Task: estimate the GGA-PBEsol result for Sn2CaBaO6 (Pm) (remark: without LO-TO splitting).
Answer: highest zone-center phonon 759 cm-1

Q: What does SevenNet-l3i5 (machine-learned potential) give for RuPdSi2 (Pmc21) (remark: without LO-TO splitting)?
A: The highest zone-center phonon is 389 cm-1.

Task: estimate the GGA-PBEsol result for Au2Li (P-3m1) ((0001) in-plane biaxial strain of +3.6%) (remark: without LO-TO splitting).
Answer: highest zone-center phonon 398 cm-1

Task: estimate the SevenNet-0 (machine-learned potential) result for Sn2CSiO8 (Cmmm) (remark: without LO-TO splitting).
Answer: highest zone-center phonon 2298 cm-1

Q: What does PBE+D3(BJ) give for Ga4TeSe2S (R3m) (remark: without LO-TO splitting)?
A: The highest zone-center phonon is 310 cm-1.

Q: What does PET-OMAD-S (machine-learned potential) give for Nb4Ta2AsP5 (Imm2) (remark: without LO-TO splitting)?
A: The highest zone-center phonon is 385 cm-1.

Task: estimate the PET-OMat-S (machine-learned potential) result for fct PtFe (remark: without LO-TO splitting).
Answer: highest zone-center phonon 219 cm-1

Q: What does PBE+D3(BJ) give for GaS (P-6m2) ((0001) in-plane biaxial strain of -1.5%) (remark: without LO-TO splitting)?
A: The highest zone-center phonon is 369 cm-1.
Experimentally, unstrained GaS (layered hexagonal, P63/mmc) has a highest zone-centre phonon of 359 cm⁻¹ (Raman spectroscopy).

Task: estimate the PET-OMat-S (machine-learned potential) result for NbTaN2 (Pmma) (remark: without LO-TO splitting).
Answer: highest zone-center phonon 644 cm-1

Q: What does RPBE give for a sheet of BiSbSe3 (remark: without LO-TO splitting)?
A: The highest zone-center phonon is 191 cm-1.

Q: What does GGA-PBEsol give for TlCr2 (I4/mmm) ((001) in-plane biaxial strain of +1.5%) (remark: without LO-TO splitting)?
A: The highest zone-center phonon is 322 cm-1.

Task: estimate the GFN1-xTB (tight binding) result for Al4P3N (Amm2) (remark: without LO-TO splitting).
Answer: highest zone-center phonon 434 cm-1

Task: estimate the r2SCAN+rVV10 result for B2NP (P-6m2) (remark: without LO-TO splitting).
Answer: highest zone-center phonon 1369 cm-1

Task: estimate the r2SCAN meta-GGA result for delafossite InCuO2 ((11-20) in-plane biaxial strain of +1.6%) (remark: without LO-TO splitting).
Answer: highest zone-center phonon 642 cm-1
As measured, unstrained InCuO2 (3-layer polytype, R-3m) has a highest zone-centre phonon of 678 cm⁻¹ (powder, Raman).

Q: What does PET-MAD-S 1.6 (machine-learned potential) give for InSb3Se2Te4 (Cm) (remark: without LO-TO splitting)?
A: The highest zone-center phonon is 188 cm-1.

Task: estimate the GGA-PBE result for Al4PBi2Sb (P3m1) (remark: without LO-TO splitting).
Answer: highest zone-center phonon 395 cm-1